Calculated properties

According to AM05, half-Heusler titanium cobalt antimonide has a net magnetization of 0.0 Bohr magnetons per atom.
When RbY(TeO3)2 (Pnma) is measured, a = 13.728, b = 6.041, c = 8.632 Å (298 K, diffraction, on the paper's own axes). According to LDA, orthorhombic RbY(TeO3)2 (Pnma) has an a-axis length of 13.243 Å, a unit cell dimension b of 6.049 Å and a c-axis length of 8.140 Å.
Experiment gives Tc (P63/mmc) a volume of 14.30 Å³/atom (diffraction). According to revPBE+D3, hcp technetium (P6_3/mmc) has a cell volume per atom of 14 A^3/atom.
According to r²SCAN+rVV10, cubic perovskite barium zirconate (remark: the highest of several) has a zone-centre longitudinal optic mode frequency of 704 cm⁻¹.
According to PBEsol, gillespite I (BaFeSi4O10) (remark: in its own antiferromagnetic order) has a net magnetization of 0.0 Bohr magnetons per atom.
In the lab, SrSe (Fm-3m) shows a smallest direct gap of 4.47 eV (NaCl structure, 2 K, at X). At the LAK level, rocksalt strontium selenide (Fm-3m) (structure from r2SCAN with the rVV10 vdW correction) shows a computed Eg^dir of 3.38 eV.
As measured, YB6 (Pm-3m) has a Debye temperature of 570 K (diffraction, x-ray). According to SCAN, cubic yttrium hexaboride (YB6) (Pm-3m) has a longitudinal sound velocity of 8.88 km/s, a shear wave velocity of 4.79 km/s and a θD of 678 K.
According to HSE06, corrected for spin-orbit coupling, wolframite indium tantalate (P2/c) has a computed band-gap energy of 5.3 eV.
In experiments on MnTe2 (Pa-3), the volume is 27.89 Å³/atom (diffraction). At the LDA level, pyrite-type MnTe2 (Pa-3) shows a cell volume per atom of 21 A^3/atom.
Experimentally, Nd4InSbS9 (tetragonal) has a band gap of 2.12 eV. According to an optimally tuned hybrid, tetragonal Nd4InSbS9 (P4_32_12) (single point on the r2SCAN geometry) (remark: 4f levels left out) has a computed band-gap energy of 3.5 eV.
At the HSE06 level, Sr3Ga3TaSi2O14 (P321) (remark: of the electrons alone, at long wavelengths) shows a refractive index of 1.76 and a n_max − n_min of 0.0491.
According to vdW-DF-cx, tetragonal Na2ZnGe2Se6 (I4/mcm) has a formation energy per atom of -0.6 eV atom⁻¹.
In the lab, Si (Fd-3m) shows a zone-centre LO phonon of 63 meV (300 K). At the HSE06 level, silicon (Si) shows a highest vibrational frequency at Γ including longitudinal-transverse optical splitting of 528 cm⁻¹.
Measurements on Mg2Sn (Fm-3m) find a formation enthalpy of -18.3 kcal/mol (298 K). According to HSEsol, antifluorite magnesium stannide has a formation energy per atom of -0.3 eV atom⁻¹.
At the PBE, Reuss's bound, as under hydrostatic pressure level, orthorhombic CuSe3Br (Pmna) shows a bulk modulus K of 13 GPa.
According to MS2, titanium nitride (TiN) has a net magnetization of 0.0 Bohr magnetons per atom.
As measured, CoTiO3 (R-3) has an ordered moment of 3.08 μB (for Co, at 1.5 K, by neutron diffraction, on a powder). At the r²SCAN level, rhombohedral cobalt titanate (CoTiO3) (R-3) shows a local spin moment on Co of 2.53 μ_B.
As measured, EuS (Fm-3m) has a C11 of 130 GPa (ultrasonic velocity) and a C12 of 11 GPa (cubic, 77 K). At the rVV10 level, rocksalt europium sulfide shows a rigidity modulus μ of the isotropic aggregate of 40.7 GPa, an E_iso of 98.9 GPa, an isotropic Poisson ratio ν of 0.215, a single-crystal elastic constant C11 of 150 GPa, a single-crystal elastic constant C12 of 12.0 GPa and a single-crystal elastic constant C13 of 12.0 GPa.
At the HSE06+D3 level, thortveitite-type manganese pyrophosphate (remark: D3 may have made this false) shows a local spin moment on Mn of 4.24 μ_B.
At the B3LYP level, tetragonal SrCu2O2 (I4_1/amd) shows a cell volume per atom of 15 A^3/atom.
As measured, Co2FeSi (Fm-3m) has a formation enthalpy of -154 kJ/mol (powder, 298 K, high-temperature direct synthesis calorimetry). At the rev-vdW-DF2 level, Heusler Co2FeSi shows a formation energy per atom of -0.3 eV atom⁻¹.
Measurements on Sr (Fm-3m) find a = 6.08 Å (fcc). According to rVV10, face-centered cubic strontium has an a-axis length of 5.943 Å.
Measurements on Ba (Im-3m) find a shear modulus of 4.86 GPa (bcc, 298 K, annealed), a Young's modulus of 12.4 GPa (BCC, 298 K), a Poisson's ratio of 0.28 (A2, 298 K) and a C11 of 12.6 GPa (single crystal). At the r²SCAN level, cubic barium (Ba) (Im-3m) shows a rigidity modulus μ of the isotropic aggregate of 5.87 GPa, an E_iso of 14.3 GPa, an isotropic Poisson ratio ν of 0.219, a single-crystal elastic constant C11 of 12.6 GPa and a single-crystal elastic constant C33 of 12.6 GPa.
As measured, Pt5Se4 (P21/c) has a formation enthalpy of -58 kcal/mol, or -0.279 eV/atom (298 K). According to BEEF-vdW, with its ensemble's spread, Pt5Se4 (P21/c) has a formation energy per atom of -0.3 eV atom⁻¹.
When Mg2SiO4 (Pnma) is measured, the optical gap is 7.5 eV (forsterite, single crystal, onset of absorption, possibly excitonic, band gap may be higher, optical transmission). At the B3LYP level, forsterite (magnesium orthosilicate) shows a computed Eg^dir of 6.99 eV.
As measured, ZrI3 (P63/mcm) has a volume of 37.78 Å³/atom (diffraction). According to PBE+D3, orthorhombic zirconium triiodide (ZrI3) (Pmmn) has a cell volume per atom of 37 A^3/atom.
At the HSE06 level, phenakite-type FLiBe shows a computed band-gap energy of 10.0 eV.
Experiment gives CaZrO3 (Pnma) a bulk modulus of 154 GPa. According to vdW-DF3-opt2, lakargiite (calcium zirconate) has a bulk modulus K of 158 GPa.
As measured, EuTe (Fm-3m) has a C11 of 93.6 GPa (77.6 K) and a C12 of 6.7 GPa (77.6 K). According to rev-vdW-DF2, rocksalt europium telluride (Fm-3m) has a rigidity modulus μ of the isotropic aggregate of 25.5 GPa, an E_iso of 62.2 GPa, an isotropic Poisson ratio ν of 0.221, a single-crystal elastic constant C11 of 104 GPa, a single-crystal elastic constant C12 of 3.7 GPa and a single-crystal elastic constant C13 of 3.7 GPa.
In the lab, MoN (P63mc) shows a = 5.725, c = 5.608 Å (hexagonal, superstructure cell with doubled axes). According to LAK, δ3-molybdenum mononitride has an a-axis length of 5.799 Å and a c-axis length of 5.685 Å.
Measurements on Y3Al5O12 (Ia-3d) find a refractive index of 1.82 (garnet, cubic, at 1064 nm). According to r²SCAN with independent particles and HSE06's gap, at 589 nm, yttrium aluminum garnet (YAG) (single point on the r2SCAN geometry) has a refractive index of 1.81 and a n_max − n_min of 0.000.
When Te (P3121) is measured, the band gap is 0.33 eV (hexagonal). At the HSE06 level, trigonal Te (P3121) shows a computed band-gap energy of 1.0 eV.